Simulation summary

| compound | symmetry | system | theory | remark | result | observed |
|---|---|---|---|---|---|---|
| RuTlRb₂F₆ | Fm3̄m, #225 | - | r2SCAN meta-GGA | doubtful: the average over energy may be far from the value at the Fermi level itself, and can even change the other way | electronic DOS in a window of about ±0.2 eV centered on the Fermi energy 0.827 states/eV per atom | - |
| gray As | R-3m | -1.2% biaxial strain in the (0001) plane | B3PW91 | - | computed VBM–CBM gap 0.00 eV | unstrained As (grey amorphous): band gap 1.2 eV (300 K) |
| HfZrS2Se2 | Cm | - | HSE06 hybrid DFT | - | computed minimum direct band gap 1.339 eV | - |
| SnMg₂SiN₄ | I4̄, #82 | +1% [001] uniaxial strain | DFT (PBEsol) | - | cell parameter a 4.692 Å; unit-cell parameter c 8.886 Å; volumetric mass density 4.268 g/cm³; ⟨dNN⟩ 1.886 Å; min. Mg–1NN distance 2.075 Å; distance from Mg to its farthest first-shell neighbor 2.114 Å | - |
| C3H6Cl6Si3 | P-1 | at 0.5 GPa | r2SCAN+D3(BJ) | - | lowest optical phonon frequency at Γ (imaginary shown as negative) 42.99 cm^-1 | - |
| CrCsAs₂S₇ | C2, #5 | in the CsCrP₂S₇ lattice | HSE06 hybrid DFT | - | ⟨dNN⟩ 2.305 Å; average distance from the As site to its 4 nearest neighbors 2.161 Å | - |
| Ta₂N | P3̄1m, #162 | +2.4% [11̄00] uniaxial strain | PET-MAD-S 1.6 (machine-learned potential) | - | volume 13.5 Å3/atom | - |
| MnNaAgTe₂ | F222, #22 | - | r2SCAN meta-GGA | - | hole effective mass (harmonic mean over directions) 0.514 m_e; largest local spin magnetic moment μ_spin 4.205 Bohr magnetons | - |
| In2Sb4O8BrCl | I4/mmm | - | DFT (PBEsol) | - | volume 15.1 Å3/atom | - |
| FeCuCaGe₂ | I4̄m2, #119 | - | vdW-DF-cx | not the ground state | magnetic moment per atom 0.41 Bohr magnetons per atom | - |
| MoSr₂O₅ | I4mm, #107 | - | HSE06 hybrid DFT | doubtful | hole effective mass (harmonic mean over directions) 3.822 m_e | - |
| C30H15IN9 | P1 | at 4 GPa | PBEsol+D3(BJ) | - | magnetic moment per atom 0.00 Bohr magnetons per atom | - |
| GaCuAgY | F4̄3m, #216 | - | DFT (PBEsol) | - | volume 17.6 Å3/atom | - |
| AlGaPAs | Pmm2, #25 | (001) biaxial strain, ε = -1% | HSE06 hybrid DFT | - | computed VBM–CBM gap 1.80 eV | - |
| CH3N3O2Se | P-1 | - | rVV10 | doubtful | hole effective mass (harmonic mean over directions) 3.715 m_e | - |
| RhPdIn2 | Fm-3m | - | HISS | - | volume 16.7 Å3/atom | - |
| ZnAg₂La₄Mg | R3̄m, #166 | -0.5% [0001] uniaxial strain | r2SCAN meta-GGA | - | cell parameter a 5.446 Å; unit-cell parameter c 26.40 Å; volumetric mass density 6.325 g/cm³; ⟨dNN⟩ 3.201 Å; min. Mg–1NN distance 3.404 Å; distance from Mg to its farthest first-shell neighbor 3.674 Å | - |
| NiAu₂Cr | I4̄m2, #119 | -2.4% [110] uniaxial strain | MACE-MPA-0 (machine-learned potential) | - | volume 15.3 Å3/atom | - |
| Sc₅Zr₃Mg₆ | Amm2, #38 | ordering with Amm2 symmetry, 50% of pairs unlike | r2SCAN meta-GGA | - | volumetric mass density 3.271 g/cm³; ⟨dNN⟩ 3.137 Å; cell parameter a 4.596 Å; unit-cell edge length b 4.596 Å; unit-cell parameter c 30.97 Å | - |
| SnSeHBr | R3m | - | DFT-LDA | - | volume 18.6 Å3/atom | - |
| C₆H₈FNTe₂ | P4₁, #76 | - | r2SCAN+D3(BJ) | - | hole effective mass (harmonic mean over directions) 2.077 m_e | - |
| FeCoNi6B4 | Amm2 | at 4 GPa | r2SCAN meta-GGA | - | volume 8.5 Å3/atom | - |
| BiGa₃Te₂ | I4/mmm, #139 | - | LAK | - | ΔHf -0.01 eV atom⁻¹ | - |
| Mn2CoAl | F-43m | - | WC | - | magnetic moment per atom 1.81 Bohr magnetons per atom | saturation moment per atom 0.515 μB (polycrystal, 5 K, SQUID VSM magnetisation) |
| Cr2BiTe6 | P-31m | no spin | r2SCAN meta-GGA | - | electronic DOS in a window of about ±0.4 eV centered on the Fermi energy 1.115 states/eV per atom | - |
| SnAg₂PbS₄ | Imma, #74 | - | PET-MAD-S 1.6 (machine-learned potential) | - | ΔHf -0.35 eV atom⁻¹ | - |
| Al₄AgCoRu₃ | Fmm2, #42 | - | r2SCAN meta-GGA | - | spin polarisation in the vicinity of the Fermi level -4.37 %; largest local spin magnetic moment μ_spin 2.115 Bohr magnetons | - |
| SnAg₅Sb | P4/mmm, #123 | - | optPBE-vdW | - | electronic DOS in a window of about ±0.2 eV centered on the Fermi energy 0.303 states/eV per atom | - |
| Zn₅SnS₃TeSe₂ | Cm, #8 | - | r2SCAN meta-GGA | - | hole effective mass (harmonic mean over directions) 0.402 m_e | - |
| V₃TaMo₂C₄ | P3̄m1, #164 | - | MACE-MPA-0 (machine-learned potential) | - | lowest optical phonon frequency at Γ (imaginary shown as negative) -81.91 cm^-1 | - |
| SiClF₃ | Cmc2₁, #36 | at 4 GPa | r2SCAN+D3(BJ) | - | volume 14.4 Å3/atom | - |
| CuAgF₆ | P312, #149 | - | rSCAN | - | computed VBM–CBM gap 0.00 eV | - |